DFT results

Ni₇Pt (P6̄m2)
functional: PET-OMat-S (machine-learned potential)
volume per atom: 11.5 Å³ per atom

Cu₂GeP₂ (I4̄2d)
functional: PBEsol
volume per atom: 16.1 Å³ per atom

NaCl-type SnSe, biaxially strained by +0.75% in the (111) plane
functional: PBEsol
volume per atom: 26.5 Å³ per atom
observed: unstrained SnSe (Fm-3m): volume 27.27 Å³/atom (diffraction)

Ir₃NbV₂ (P4/mmm)
functional: vdW-DF-C09
volume per atom: 14.2 Å³ per atom

BaCuTiH6 (F-43m)
functional: PBEsol
volume per atom: 12.1 Å³ per atom

WGaF6 (F-43m)
functional: SOGGA
volume per atom: 17.5 Å³ per atom

Ruddlesden-Popper Sr2SnO4 (I4/mmm)
functional: rigid-ion Morse (force field)
volume per atom: 15.0 Å³ per atom

GaLuF₆ (R3̄)
functional: HSE06
volume per atom: 16.2 Å³ per atom

VSrF₆ (R3̄m), in the ferromagnetic phase
functional: PBEsol
volume per atom: 12.6 Å³ per atom

CoRuMo (P6₃/mmc), uniaxial strain ε = +2.25% along [11̄00]
functional: vdW-DF2
volume per atom: 14.3 Å³ per atom

Au₂GeSe₃ (Cmc2₁), biaxially strained by -0.75% in the (100) plane
functional: r2SCAN+D3(BJ)
volume per atom: 25.6 Å³ per atom

BeHgCd₂Te₄ (Cm)
functional: r2SCAN
volume per atom: 31.8 Å³ per atom

Sb₂B₂P₃As (P3m1)
functional: HSE06
volume per atom: 18.1 Å³ per atom

Al₃Ni₂ (I4/mmm)
functional: rev-vdW-DF2
volume per atom: 12.7 Å³ per atom

IrPd5 (C2/m)
functional: PBEsol
volume per atom: 14.5 Å³ per atom

ZnAu₆Sc (P4/mmm)
functional: SevenNet-l3i5 (machine-learned potential)
volume per atom: 18.0 Å³ per atom

Ga₅InP₂Sb₄ (P3m1)
functional: r2SCAN
volume per atom: 26.9 Å³ per atom

PtSbS (P2₁3)
functional: HSE06
volume per atom: 19.9 Å³ per atom

Ag₂GeO₃ (Imm2)
functional: MACE-MPA-0 (machine-learned potential)
volume per atom: 15.2 Å³ per atom

Zn₅MgSe₂Te₄ (P3m1)
functional: r2SCAN
volume per atom: 27.4 Å³ per atom

TaCrW (P-4m2)
functional: PET-OMat-S (machine-learned potential)
volume per atom: 15.7 Å³ per atom

GeBi₂S₂Te₂ (Imm2), under an applied pressure of 6 GPa
functional: vdW-DF-cx
volume per atom: 26.7 Å³ per atom

Sn₂PdAu₄Ag (Pmm2)
functional: r2SCAN
volume per atom: 18.6 Å³ per atom

Zr₆Hf₂ON (Fm3̄m), uniaxial strain ε = +1% along [110]
functional: r2SCAN
volume per atom: 18.8 Å³ per atom

SrCu2SiTe4 (I222)
functional: MACE-MPA-0 (machine-learned potential)
volume per atom: 29.4 Å³ per atom

TaAuLi₂Se₂S₂ (Fmm2)
functional: PBEsol
volume per atom: 22.7 Å³ per atom

Mg₅SrP₄ (P3̄m1)
functional: r2SCAN
volume per atom: 21.2 Å³ per atom

perovskite-type CdGeO₃
functional: MACE-MPA-0 (machine-learned potential)
volume per atom: 10.8 Å³ per atom
observed: CdGeO3 (C2/c): volume 13.41 Å³/atom (diffraction)

SnCdSSe (Pmm2)
functional: r2SCAN+rVV10
volume per atom: 24.0 Å³ per atom

Al₂SSeTe (Cm)
functional: LDA
volume per atom: 25.1 Å³ per atom

MoNb₂Ta₂P₅ (P6̄m2), P6̄m2 atomic arrangement with 7% mixed pairs
functional: PET-OMAD-S (machine-learned potential)
volume per atom: 15.2 Å³ per atom

NbNO2F6 (C2/m)
functional: rev-vdW-DF2
volume per atom: 13.8 Å³ per atom